Computed values

| crystal | symmetry | system | theory | remark | heat of formation [eV/atom] | measured |
|---|---|---|---|---|---|---|
| Zn₂HgMg₂Te₅ | I4̄m2, no. 119 | - | DFT-PBEsol | - | -0.5 | - |
| Pt₂Sn₃Te₁₀ | P3̄m1, no. 164 | - | SevenNet-l3i5 (machine-learned potential) | doubtful: it includes the strain energy of another functional's geometry | -0.2 | - |
| Sn₂Pd₅Ag₅ | Pmmm, no. 47 | ordered Pmmm structure with 33% unlike-atom pairs | DFT-PBEsol | - | -0.2 | - |
| Al₂InC | P6₃/mmc, no. 194 | - | DFT-r2SCAN | - | -0.1 | - |
| Mn₂W | Fd3̄m, no. 227 | - | RPA@r2SCAN | - | -0.1 | - |
| TiZrO₄ | I4̄m2, no. 119 | - | DFT-r2SCAN | - | -3.5 | TiZrO4 (alloy, Pbcn): formation enthalpy -2024 kJ/mol (298 K, oxide-melt solution calorimetry) |
| Y2ScGaN4 | Pmm2 | - | DFT-PBEsol | - | -1.4 | - |
| Pb₂O₃ | P2₁/c, no. 14 | - | MACE-MPA-0 (machine-learned potential) | - | -1.1 | formation enthalpy -491.7 kJ/mol (298 K) |
| K2ScTlCl6 | R3 | R3 order with 30% unlike pairs | PET-OMat-S (machine-learned potential) | - | -2.0 | - |
| C₃H₅AuIN | P2₁/m, no. 11 | - | r2SCAN+D3(BJ) | - | -0.1 | - |
| Nb5Al3C | P63/mcm | - | DFT-r2SCAN | - | -0.5 | - |
| HgScMg₂ | I4/mmm, no. 139 | - | DFT-PBEsol | - | -0.3 | - |
| GaIn₃N₄ | R3̄m, no. 166 | - | MACE-MPA-0 (machine-learned potential) | - | 0.2 | - |
| Mo₂TaSi₃C₆ | P3m1, no. 156 | - | DFT-HSE06 | doubtful: it includes the strain energy of another functional's geometry | 0.2 | - |
| Bi₂AgPd₉ | P4/mmm, no. 123 | - | DFT-PBEsol | - | -0.2 | - |
| InZnPd₄Sc₂ | R3̄m, no. 166 | - | OFR2 | doubtful: it includes the strain energy of another functional's geometry | -0.8 | - |
| SnY₂C | P6₃/mmc, no. 194 | - | TM | doubtful: it includes the strain energy of another functional's geometry | -0.7 | - |
| Tl₅AlAu₆Ba₂ | Pm, no. 6 | - | DFT-PBEsol | - | -0.4 | - |
| Ti2RuCoSb2 | R3m | - | SevenNet-0 (machine-learned potential) | - | -0.6 | - |
| MgSn2Se3 | Immm | - | PET-OMat-S (machine-learned potential) | - | -0.7 | - |
| Ni₃ZrGe₂ | P6₃/mmc, no. 194 | - | PET-OMat-S (machine-learned potential) | - | -0.5 | - |
| A15 Nb3Al | Pm-3n | - | DFT-PBEsol | - | -0.2 | formation enthalpy -77 kJ/mol (powder, 298 K, Knudsen effusion vapour pressure) |
| ZnCdCs₄Ge₂ | C2/m, no. 12 | - | DFT-r2SCAN | - | -0.2 | - |
| HgO | F-43m | - | RPA@r2SCAN | doubtful: it includes the strain energy of another functional's geometry | -0.2 | HgO (Pnma): formation enthalpy -21.6 kcal/mol (291 K) |
| Al₄NiCaGe₂ | R3̄m, no. 166 | - | PET-OMat-S (machine-learned potential) | - | -0.4 | - |
| NbZrSi₂Sb₂ | P4mm, no. 99 | - | PET-OMAD-S (machine-learned potential) | - | -0.6 | - |
| Ge₂SnSiO₈ | Pmmm, no. 47 | - | DFT (LDA) | doubtful: it includes the strain energy of another functional's geometry | -2.3 | - |
| PbBi2O6 | P-31m | - | WC | - | -0.9 | - |
| Ge₅SSe₄ | I4/m, no. 87 | - | DFT-HSE06 | doubtful: it includes the strain energy of another functional's geometry | -0.1 | - |
| In₃SiN | Cmcm, no. 63 | - | MACE-MPA-0 (machine-learned potential) | - | 0.4 | - |
| Ag₄RuSc₅ | P4/mmm, no. 123 | - | MS1 | - | -0.5 | - |
| La3LuSc2O9 | P3m1 | - | SCAN | doubtful: it includes the strain energy of another functional's geometry | -3.7 | - |